cubic N4 Ti3 Y1 (No. 221) by DFT (PBE) => longitudinal sound velocity v$_l$ (polycrystalline) 8.962 km s⁻¹, transverse acoustic velocity v$_T$ in polycrystalline form 5.372 km s⁻¹, Debye temperature Θ$_D$ from the average sound velocity 798.1 K
orthorhombic SiS$_2$, uniaxial [100] strain of +3.6% by r2SCAN+rVV10 => strain energy per atom 0.431 meV atom⁻¹, uniaxial stress (tension positive) 0.175 GPa
LaMg2Ge2 (P-3m1) by DFT (PBEsol) => resistivity ρ at 300 K 21.2 μΩ·cm
cubic O1 Ta1 (No. 221) by DFT (PBEsol) (remark: without LO-TO splitting) => highest-frequency Γ mode without LO–TO splitting 529 cm-1
tetragonal Ge1 Si1 Sn2 (No. 115) by SevenNet-l3i5 (machine-learned potential) => G$_{VRH}$ 22.86 GPa, polycrystalline Young's modulus (Hill) 60.28 GPa, elastic tensor component C$_{11}$ 88.30 GPa, elastic tensor component C$_{12}$ 35.51 GPa, elastic tensor component C$_{13}$ 42.62 GPa, elastic tensor component C$_{33}$ 80.46 GPa
monoclinic Ba3 Br2 N2 Sr1 (No. 6) by DFT (PBEsol) => B$_0$ 44 GPa
cubic F1 K1 (No. 225), (001) biaxial strain, ε = -1% by rSCAN => calculated E$_g$ 6.96 eV; vs expt.: unstrained F1 K1 (Fm-3m): band gap = 10.8 eV
tetragonal Pt1 Rh1 (No. 123) by r2SCAN meta-GGA => mean atomic volume 14.5 Å³/atom
trigonal Au1 In1 Pd2 (No. 164) by LAK (remark: doubtful: it includes the strain energy of another functional's geometry) => heat of formation -0.16 eV atom⁻¹
w-BN (No. 186), (10$\bar{1}$0) biaxial strain, ε = -3.6% by DFT (PBEsol) => unit cell dimension c 4.053 Å, crystal density 3.738 g/cm^3, nearest-neighbor distance averaged over all atoms 1.521 Å, shortest B nearest-neighbour distance 1.521 Å, largest B–ligand distance in the first coordination shell 1.553 Å, (10$\bar{1}$0) out-of-plane strain 0.825 %; vs expt.: unstrained BN (wurtzite (B4), P63mc): a = 2.55, c = 4.215 Å (X-ray powder diffraction); unstrained BN (wurtzite, P63mc): density = 3.48 g/cm³ (300 K)
hexagonal K1 P1 Sn1 (No. 186) by PET-OMAD-S+D3(BJ) (machine-learned potential) => mean atomic volume 27.2 Å³/atom
face-centered cubic Pd, under an applied pressure of 4 GPa by r2SCAN meta-GGA => electronic density of states near the Fermi level (within about 0.2 eV) 2.016 states/eV per atom, Fermi velocity averaged over the Fermi surface 2.955 10⁵ m/s, intraband plasma frequency ω$_p$ (isotropic average) 7.439 eV, ⟨ρλ⟩ (orientational average) 4.396 10⁻¹⁶ Ω m²; vs expt.: Pd (Fm-3m) at ambient pressure: plasma energy = 6.5 eV (crystalline, Drude range up to 0.16 eV, damping 0.16 eV, optical)